DFT results

r2SCAN+U run on V4MnO5 in C2/m, No. 12 finished: average volume per atom = 10 Å3/atom
r2SCAN run on Mn4Ir2Ga2C in P4/mmm finished: average volume per atom = 14 Å3/atom
r2SCAN run on AlMgSr2N3 in P-1, No. 2 finished: average volume per atom = 16 Å3/atom
r2SCAN run on Cu2RhTi2Ge2Si2 in P4/nmm, No. 129 finished: average volume per atom = 14 Å3/atom
r2SCAN+rVV10 run on AgGeSiTe4 in P2/c, No. 13, spin-unpolarized finished: average volume per atom = 32 Å3/atom
r2SCAN+rVV10 run on Ag2CuPO4 in C2/c finished: average volume per atom = 13 Å3/atom
r2SCAN+rVV10 run on BiSc2Se5 in C2/c finished: average volume per atom = 26 Å3/atom
r2SCAN+rVV10 run on SnZnMn2 in Cmcm, No. 63 finished: average volume per atom = 16 Å3/atom
r2SCAN run on AlFe2LiSi2 in P4mm, No. 99 finished: average volume per atom = 14 Å3/atom
r2SCAN run on Tl2Zr3B4 in P-3m1, No. 164 finished: average volume per atom = 15 Å3/atom
r2SCAN run on α-V4As3 finished: average volume per atom = 15 Å3/atom; vs measured: V4As3 (C2/m): volume 15.09 Å³/atom (diffraction)
r2SCAN+rVV10 run on ScWAs3 in Cmc21 finished: average volume per atom = 18 Å3/atom
r2SCAN+U+rVV10 run on Mn2CoBiO6 in P42/n, No. 86 finished: average volume per atom = 11 Å3/atom
r2SCAN+rVV10 run on SiB2O5 in Ama2, No. 40 finished: average volume per atom = 14 Å3/atom
r2SCAN+rVV10 run on Bi3In4Na in P-3m1, No. 164 finished: average volume per atom = 35 Å3/atom
HSEsol run on Li2AgVO4 in Pmn21 finished: average volume per atom = 12 Å3/atom
r2SCAN+rVV10 run on LaCuSiTe4 in P4/nbm finished: average volume per atom = 29 Å3/atom
r2SCAN+rVV10 run on PdCrSe3 in P-3 finished: average volume per atom = 20 Å3/atom
r2SCAN+rVV10 run on TiCuTeO5 in C2/m, No. 12 finished: average volume per atom = 12 Å3/atom
r2SCAN run on Cu3O4 in P-1, No. 2 finished: average volume per atom = 11 Å3/atom
r2SCAN run on Hf4Fe4Ge3Si4 in I4/mmm finished: average volume per atom = 15 Å3/atom
r2SCAN+U run on AlSc4FeCu2O10 in P-6m2, No. 187 finished: average volume per atom = 12 Å3/atom
r2SCAN run on MoLiN2 in P63/mmc, No. 194 finished: average volume per atom = 10 Å3/atom
r2SCAN run on NbCoSr3N4 in Pnna, No. 52 finished: average volume per atom = 17 Å3/atom